Computed values

- zircon-type TbPO₄: optB86b-vdW (remark: without LO-TO splitting) highest zone-center phonon frequency 1024 cm⁻¹ [experiment: highest zone-centre phonon 1049 cm⁻¹ (zircon, single crystal, 298 K, highest Raman-active mode, B1g internal; 11 of 12 expected Raman modes observed, polarized Raman)]
- corundum-type V₂O₃ (R3̄c, No. 167): B3LYP isotropic shear modulus 93.6 GPa, isotropic Young's modulus 245 GPa, isotropic Poisson's ratio 0.309, elastic constant C11 341 GPa, elastic constant C12 146 GPa, elastic constant C13 152 GPa [experiment: shear modulus 81.2 GPa (α-Al2O3 type (trigonal), single crystal, 298 K, Hill average, ultrasonic pulse), Poisson's ratio 0.294 (α-Al2O3 type (trigonal), single crystal, 298 K, Hill average, ultrasonic pulse), C11 216 GPa (trigonal, single crystal, 293 K, ultrasonic), C12 71.5 GPa (high-temperature metallic phase, 298 K), C13 148 GPa (trigonal, single crystal, 293 K, ultrasonic)]
- villiaumite (NaF): PBE volume 13.0 Å³ per atom [experiment: volume 12.49 Å³/atom (341 K, diffraction)]
- Al1 Sc2 (P6₃/mmc, No. 194): vdW-DF2 net magnetic moment 0.00 μB per atom
- As1 K3 Se11 Ta2 (Cc, No. 9): rev-vdW-DF2 volume 27.6 Å³ per atom [experiment: volume 27.78 Å³/atom (diffraction)]
- InNbO4 (P2/c): LAK formation energy -2.61 eV per atom
- double perovskite Ba₂NiWO₆: vdW-DF3-opt2 formation energy -2.54 eV per atom
- chalcopyrite CuInSe2 (I-42d): revPBE longitudinal speed of sound 3.78 km/s, transverse speed of sound 1.99 km/s, Debye temperature 220 K [experiment: longitudinal speed of sound 3.77 km/s (diamond-like, literature experiment), transverse speed of sound 1.982 km/s (polycrystal, 295 K, ultrasonic pulse-echo), Debye temperature 243.7 K (polycrystal, from elastic constants, pulse-echo overlap sound velocities)]